Simulation summary

We ran GGA-PBEsol on Hf2Ti2C3N (R-3m) (+2% biaxial strain in the (0001) plane) and found that its unit-cell parameter a is 3.211 Å, its c is 30.19 Å, its ρ_calc is 9.293 g/cc, its mean nearest-neighbour distance is 2.224 Å, its min. Hf–1NN distance is 2.227 Å and its longest Hf bond length in the first coordination shell is 2.301 Å. When SrCaTa2O6 (P4/mmm) is calculated with SevenNet-0 (machine-learned potential), the volume is 13.3 A^3/atom. When wurtzite aluminum antimonide is calculated with vdW-DF-C09, the volume is 29.7 A^3/atom. In experiments on AlSb (F-43m), the volume is 28.86 Å³/atom (diffraction). We ran PBE+U on Bi2Ni2Ga2O9 (Pbam, orthorhombic) and found that its magnetic moment per atom is 0.13 μB per atom. We ran MACE-MPA-0 (machine-learned potential) on CaZn3O4 (Cm) and found that its enthalpy of formation is -1.88 eV/atom. We ran PET-OMat-S (machine-learned potential) on CSiO4 (I41md, tetragonal) (-2.4% uniaxial strain along [110]) and found that its volume is 9.7 A^3/atom. When WMoCSi (P3m1, trigonal) is calculated with GGA-PBE, the lowest optical-branch frequency at the BZ center (negative for an imaginary mode) is 163.7 cm-1. When Nb3W2Mo (P3m1) is calculated with GGA-PBE, the volume is 16.9 A^3/atom. When insoluble anhydrite (calcium sulphate) (-3% biaxial strain in the (010) plane) is calculated with SCAN, the calculated direct band gap is 7.474 eV. When zinc-blende ZnS (F-43m) is calculated with PBE+D3(BJ) (remark: doubtful: it includes the strain energy of another functional's geometry), the ΔE relative to P63mc is -2.55 meV per atom. When a 2D slab of Hf2Sn2TeS3Se4 is calculated with HSE06@PBE, the IP is 6.28 eV. We ran GGA-PBE on NiAs-type molybdenum mononitride (P63/mmc, hexagonal) (at 10 GPa) (remark: without LO-TO splitting) and found that its highest phonon wavenumber at q = 0 (without LO–TO splitting) is 639 cm-1. When Ni4AgCuBi2 (Pm, monoclinic) (on the lattice of Ni4AgCuSn2) is calculated with AM05, the average DOS within approximately ±0.2 eV of the Fermi level is 0.656 states/eV per atom. When SrCaHf2O6 (P4/mmm, tetragonal) (at 8 GPa) is calculated with LDA, the calculated direct band gap is 3.763 eV. When V3Co2NiSi3 (P3m1) is calculated with GGA-PBEsol (remark: doubtful: it includes the strain energy of another functional's geometry), the enthalpy of formation is -0.34 eV/atom. When InAg3Se2 (Pmmm) is calculated with LDA, the ρ_calc is 6.869 g/cc, the mean nearest-neighbour distance is 2.617 Å, the unit-cell parameter a is 3.688 Å, the lattice constant b is 5.261 Å, the c is 7.431 Å and the average distance from the Ag site to the atoms in its nearest-neighbour shell is 2.620 Å. We ran LDA on Pb2ZrGeO6 (Amm2) and found that its me* is 0.70 mₑ. When BaNi2As2 (I4/mmm, tetragonal) (at 20 GPa) is calculated with PW91, the average DOS within approximately ±0.2 eV of the Fermi level is 0.525 states/eV per atom. We ran PET-OMat-S (machine-learned potential) on Hf3Si3N8 (P-6) and found that its bulk modulus K is 154 GPa. We ran HSE06@PBE on aluminum nitride (AlN) and found that its calculated direct band gap is 5.380 eV. In experiments on it, the band gap is 6.0 eV (hexagonal). When LaLuF6 (P2/m) is calculated with GGA-PBE, the volume is 16.4 A^3/atom. When Pb4C3Ge (P-4m2, tetragonal) (+1.5% biaxial strain in the (001) plane) is calculated with GGA-PBEsol (remark: doubtful), the average DOS within approximately ±0.2 eV of the Fermi level is 0.182 states/eV per atom and the strain energy is 2.771 meV per atom. When iridium dioxide (IrO2) (P42/mnm, tetragonal) (-2% uniaxial strain along [110]) is calculated with r²SCAN, the average strain perpendicular to the loading direction is 0.342 %. When CaZrPt4 (F-43m, cubic) is calculated with PET-OMat-S (machine-learned potential), the volume is 18.2 A^3/atom.